With PET-OMat-S (machine-learned potential), we obtain for Cu3 Ga6 La2 (space group No. 189) (remark: without LO-TO splitting) a maximum zone-center phonon frequency (no LO-TO splitting) of 226 1/cm.
Calculations on Te at the At position (Te_At) (site 1 of 4) in At3 Cd1 (space group No. 5) (1/24 substitution) with MS1 yield a total spin magnetic moment of the cell of 1 μ_B and a highest spin moment of any atom of 0.404 μ_B.
Calculations on the (11-20) facet of Al1 N1 Zr2 (space group No. 166) (thickness t = 8.0 Å) with r²SCAN+rVV10 yield an E_surf of 2.13 J/m^2.
With DFT-r2SCAN, we obtain for the (110) facet of Nb1 O4 Ru1 (space group No. 109) (thickness t = 9.6 Å) a DOS within ~0.2 eV of EF of 0.239 states/eV per atom, a spin polarization near the Fermi level of -81.48 % and a highest spin moment of any atom of 0.771 μ_B.
Calculations on As4 Au2 La3 (space group No. 12) with r²SCAN+rVV10 (remark: doubtful: it includes the strain energy of another functional's geometry) yield a heat of formation of -1.18 eV per atom.
Calculations on the (11-20) facet of scandium polonide (space group No. 194) (thickness t = 8.0 Å) with DFT-r2SCAN (remark: doubtful: the gap is so narrow that the bands may be crossed or inverted) yield a calculated Eg (direct) of 0.249 eV.
With vdW-DF-cx, we obtain for Sn2 Ta5 W1 (space group No. 115) a DOS within ~0.4 eV of EF of 0.886 states/eV per atom.
Calculations on a neutral La-on-In antisite in LaY2InO (space group P4/mmm) (30-atom cell) with r²SCAN+rVV10 yield a DOS within ~0.4 eV of EF of 0.675 states/eV per atom.
Calculations on Ca2 In8 Pd1 (space group No. 123) with DFT-HSE06 yield a DOS within ~0.4 eV of EF of 0.390 states/eV per atom, a Hill shear modulus of 22.93 GPa, an isotropic Young's modulus in the Voigt–Reuss–Hill (VRH) scheme of 59.24 GPa, an elastic modulus C11 of 73.53 GPa, an elastic modulus C12 of 31.65 GPa and an elastic modulus C13 of 35.57 GPa.
With DFT-PBEsol, we obtain for the (100) surface of VPd2 (space group Immm) (9.4 Å film) a DOS within ~0.2 eV of EF of 1.169 states/eV per atom.
Calculations on S at the Se position (S_Se) in a sheet of Mg1 P1 Se3 (1/24 substitution) with DFT-r2SCAN yield an electron affinity of 3.77 eV.
Calculations on the (010) facet of Cl1 F2 Ge1 Rb1 (space group No. 11) (thickness t = 9.0 Å) with r²SCAN-L (remark: doubtful: it includes the strain energy of another functional's geometry) yield an E_surf of 0.16 J/m^2.
With vdW-DF2, we obtain for Ga1 Mo2 W1 (space group No. 131) a DOS within ~0.4 eV of EF of 0.486 states/eV per atom.
With SevenNet-0 (machine-learned potential), we obtain for Al1 Co1 Cu5 (space group No. 107) a Hill shear modulus of 43.99 GPa, an isotropic Young's modulus in the Voigt–Reuss–Hill (VRH) scheme of 120.5 GPa, an elastic modulus C11 of 217.9 GPa, an elastic modulus C12 of 107.4 GPa, an elastic modulus C13 of 139.3 GPa and an elastic modulus C33 of 183.4 GPa.
With DFT (LDA), we obtain for the (100) facet of Al1 Au1 (space group No. 62) (thickness t = 9.3 Å) (remark: doubtful) a DOS within ~0.2 eV of EF of 0.409 states/eV per atom.
Calculations on the (001) surface of rock-salt CrN (space group Fm-3m) (4.1 Å film) with PBEsol+SOC (remark: not the ground state) yield a largest absolute orbital contribution to an atom's magnetic moment of 0.023 μ_B.
With SevenNet-0 (machine-learned potential), we obtain for the (110) surface of CoCuAl2 (space group Fm-3m) (8.2 Å film) an E_surf of 1.12 J/m^2.
Calculations on a neutral Sn-on-Ni antisite (next to 10 Ni and 2 Sn) in Ni5Sn (space group R32) (24-atom cell, Ni-rich) with DFT-r2SCAN yield an E_f of 0.40 eV.
With vdW-DF3-opt1, we obtain for the (010) facet of Au4 Cu2 Zn3 (space group No. 12) (thickness t = 7.6 Å) a vacuum work function of 4.84 eV.
Calculations on the (100) surface of Cs3H2F (space group I4/mmm) (4.3 Å film) with DFT-PBEsol yield an E_surf of 0.19 J/m^2.
Calculations on P substituting for Se in chalcopyrite AgAlSe2 (space group I-42d) (1 in 16) with DD-r²SCANH yield a calculated maximum bandgap in the neighbourhood of the Fermi energy of 1.366 eV, a calculated ε(lowest unoccupied) − ε(highest occupied) of 1.359 eV, a total spin magnetic moment of the cell of 1 μ_B and a highest spin moment of any atom of 0.357 μ_B. Experiment gives undoped AgAlSe2 (I-42d) a band gap of 2.55 eV.
Calculations on Te4 Ti1 (space group No. 124) with HISS yield a calculated band-gap energy of 0.00 eV.
With MS-PBEl, we obtain for Fe2 Pt1 Re1 (space group No. 12) (remark: not the ground state; doubtful: it includes the strain energy of another functional's geometry) a heat of formation of 0.04 eV per atom.
With DFT-PBEsol, we obtain for the (010) facet of Fe1 Ni1 Se4 (space group No. 14) (thickness t = 11.6 Å) a calculated band-gap energy of 0.00 eV.